DFT results

hexagonal VNaB₄ (space group P6/mmm) by DFT-r2SCAN => theoretical density 3.44 g cm⁻³, atomization energy per atom 5.48 eV per atom, total density of states (TDOS) at E_F 0.098 per eV per atom
La3Au3Sb4 (space group I-43d) by r²SCAN+rVV10 => net magnetic moment μ 0.0 μB/atom
alpha-MoTe₂ by r²SCAN+D4 => smallest energy separation to the next band among states near the valence band maximum 0.07 eV, smallest principal effective mass of holes 1.18 mₑ, maximum eigenvalue of the hole effective-mass tensor 1.79 mₑ, vertical energy spacing from the valence band edge to the next band below 0.53 eV, average in-plane hole effective mass 1.18 mₑ
Cs4BaAs2 (space group P42/mcm) by r²SCAN+rVV10 => volume per atom 42 Å3/atom
tetragonal ThPoTe₃ (space group P4/nmm) by rev-vdW-DF2 => ΔE_f -0.7 eV per atom
rhombohedral TaBiBa₂O₆ (space group R3̄) by DFT-HSE06 => computed smallest direct band-gap energy E_g,dir 3.61 eV [measured: TaBiBa2O6 (R-3): band gap 3.2 eV (film, 40 nm, optical absorption)]
tetragonal NaRbO (space group P4/nmm) by DFT-r2SCAN => dimensionless Fröhlich parameter α (electrons) 2.69, large-polaron binding energy E_p (electrons) 106.7 meV, Fröhlich coupling constant for holes 8.04, mean longitudinal optical phonon energy ħω_LO 38 meV, ε_∞ (polaron model input) 3.11, static dielectric constant ε_0 in the Fröhlich polaron model 11.9
trigonal W₂LuTlO₈ (space group P3̄m1) by r²SCAN+rVV10 => net magnetic moment μ 0.0 μB/atom
tetragonal AgK₂PS₄ (space group I4̄), gap: HSE06, wavelength: 1064, thickness: 500 by r²SCAN with independent particles and HSE06's gap, where absorption reaches 1 per μm (remark: by direct transitions alone, 0.44 eV above the indirect gap) => photon energy at α = 1 × 10⁴ cm⁻¹ 3.74 eV
alpha-Ta₂SrO₆ by DFT-HSE06 => computed electronic band gap 4.9 eV [measured: band gap 4.4 eV (powder, diffuse-reflection absorption spectroscopy)]
tetragonal TlCsTe₂ (space group I4̄m2) by derived from perturbation theory for the dielectric response (r²SCAN) => maximum principal refractive index n_max 2.91, average Born effective charge of Tl 3.07 e
trigonal AlSiSbTe (space group P3m1) by DFT-HSE06 => computed electronic band gap 1.4 eV